Computed values

At the PBE level, MgZnO2 in P3m1 shows a mean electron mass of 0.26 electron masses.

According to PBEsol, Be3HgS2Se2 in P3m1, no. 156 (remark: without LO-TO splitting) has a top optical phonon of 626 cm⁻¹.

At the PBE level, InScY2N4 in R3m, no. 160 ((11-20) plane strained biaxially by +0.5%) shows a volume of 13.6 Å³ per atom.

According to PBE, Ge4S3Se5 in C2 (+2% biaxial strain in the (001) plane) has a volume of 29.1 Å³ per atom.

At the PBE+D4 level, AlGa2As3 in Imm2, no. 44 (uniaxial [010] strain of +1%) shows a volume of 22.9 Å³ per atom.

At the LDA level, NiHgO2 in R-3m, no. 166 shows a calculated band gap of 0.00 eV.

At the PBE level, Nb2CoNiSi2 in R-3m (remark: doubtful) shows a density of states within about 0.2 eV of the Fermi level of 0.485 states/eV per atom.

At the SevenNet-l3i5 (machine-learned potential) level, TiTaNbRu3 in Pmm2 (at 2 GPa) shows a volume of 15.6 Å³ per atom.

At the LDA level, Pb2CuS3 in P-6 shows a density of states within about 0.2 eV of the Fermi level of 0.757 states/eV per atom.

At the r2SCAN level, In2O3 in R-3 (+3.6% shear strain between [0001] and [11-20]) shows a calculated band gap of 1.76 eV. Experimentally, unstrained In2O3 (Ia-3) has a band gap of 2.61 eV.

According to PBEsol, a 2D slab of SnZnBr6 (+2% in-plane biaxial strain) has an ionization potential of 7.17 eV.

According to r2SCAN, IrO2 in P42/mnm has a lattice constant a of 4.487 Å, a lattice constant c of 3.162 Å, a density of 11.70 g/cm³, a mean distance to the nearest neighbour of 1.958 Å, a shortest distance from Ir to its first shell of neighbours of 1.958 Å and a longest distance from Ir to its first shell of neighbours of 1.994 Å. Measurements on IrO2 (P42/mnm) find a = 4.497, c = 3.142 Å (powder X-ray diffraction) and a density of 11.7 g/cm³.